Calculated properties

Within r2SCAN, LaMgAg (P-62m) is found to have a volume of 26.3 Å^3/atom.

CuZn2InSe4 (I-42m) was studied in r2SCANh, where its volume equals 23.6 Å^3/atom.

orthorhombic gallium iron oxide was studied in r2SCAN+U, where its volume equals 10.5 Å^3/atom.

Within PBE, hexagonal vanadium(IV) carbide (VC) (No. 194) is found to have a volume of 9.1 Å^3/atom. When VC (Fm-3m) is measured, the volume is 9.14 Å³/atom (diffraction).

monoclinic calcium gold germanide Ca2Au2Ge (No. 15) was studied in r2SCAN, where its volume equals 22.4 Å^3/atom.

hexagonal mercury difluoride (HgF2) (No. 189) was studied in r2SCAN+rVV10, where its volume equals 12.6 Å^3/atom. In experiments on HgF2 (Fm-3m), the volume is 14.17 Å³/atom (diffraction).

Within r2SCAN, Pt2NiSi (Fmmm) is found to have a volume of 13.3 Å^3/atom.

Within r2SCAN, orthorhombic tantalum niobium rhenium boride TaNbReB (No. 63) is found to have a volume of 13.8 Å^3/atom.

Within r2SCAN, tetragonal cesium copper zinc selenide CsCuZnSe2 (No. 87) is found to have a volume of 27.3 Å^3/atom.

cotunnite-type manganous fluoride (No. 62) was studied in r2SCAN+U+rVV10, where its volume equals 10.6 Å^3/atom. Experiment gives MnF2 (P42/mnm) a volume of 13.11 Å³/atom (diffraction).

triclinic F6GeHg2 (No. 2) was studied in r2SCAN+rVV10, where its volume equals 15.1 Å^3/atom.

monoclinic copper tin telluride Cu2SnTe3 (No. 9) was studied in r2SCAN+rVV10, where its volume equals 28.2 Å^3/atom.

tetragonal GeTa6Te2 (No. 139) was studied in PBE, where its volume equals 20.8 Å^3/atom.

Within r2SCAN, cubic rubidium hexafluoroantimonate (RbSbF6) (No. 225) is found to have a volume of 25.9 Å^3/atom.

Within HSEsol, tetragonal potassium copper phosphide KCu2P (No. 129) is found to have a volume of 21.8 Å^3/atom.

triclinic C2CuFeO6 (No. 2) was studied in r2SCANh, where its volume equals 9.5 Å^3/atom.

Within PBE, cubic cesium platinum iodide Cs4PtI2 (No. 227) is found to have a volume of 65.4 Å^3/atom.

Within r2SCAN, PbNbS3 (Pc) is found to have a volume of 23.7 Å^3/atom.

Within PBE, trigonal molybdenum beryllium carbide MoBe2C2 (No. 164) is found to have a volume of 8.2 Å^3/atom.

ThPd (Pnma) was studied in r2SCAN, where its volume equals 24.4 Å^3/atom. In the lab, it shows a volume of 24.25 Å³/atom (diffraction).

wurtzite boron nitride was studied in r2SCAN+rVV10, where its volume equals 5.9 Å^3/atom. Experimentally, BN (F-43m) has a volume of 5.91 Å³/atom (diffraction).

orthorhombic Cl5N3RbRe (No. 71) was studied in r2SCAN+rVV10, where its volume equals 26.0 Å^3/atom.

Within r2SCANh, monoclinic lithium indium double tungstate (LiInW2O8) (No. 13) (nonmagnetic calculation) is found to have a volume of 11.3 Å^3/atom. Measurements on LiInW2O8 (C2/c) find a volume of 11.47 Å³/atom (293 K, diffraction).

monoclinic Li4O5Se (No. 15) was studied in r2SCAN, where its volume equals 9.6 Å^3/atom.

Within r2SCAN+rVV10, SrPbO2 (Cc) is found to have a volume of 17.5 Å^3/atom.

Within PBE, hexagonal calcium palladium telluride CaPdTe (No. 186) is found to have a volume of 24.4 Å^3/atom.

monoclinic NO5RbRu3 (No. 11) was studied in r2SCAN+rVV10, where its volume equals 14.8 Å^3/atom.

Within r2SCAN+U, orthorhombic magnesium vanadium oxide Mg3V5O8 (No. 21) is found to have a volume of 9.8 Å^3/atom.

Within r2SCAN+U, Y2VO4(PO4) (I-4m2) is found to have a volume of 12.7 Å^3/atom.

tetragonal lanthanum platinum bromide LaPtBr (No. 129) was studied in r2SCAN+rVV10, where its volume equals 25.1 Å^3/atom.

BaHgO2 (Pnnm) was studied in r2SCANh, where its volume equals 20.9 Å^3/atom. As measured, BaHgO2 (P6322) has a volume of 20.59 Å³/atom (diffraction).

tetragonal scandium niobium silicide ScNb2Si2 (No. 139) was studied in r2SCAN, where its volume equals 17.9 Å^3/atom.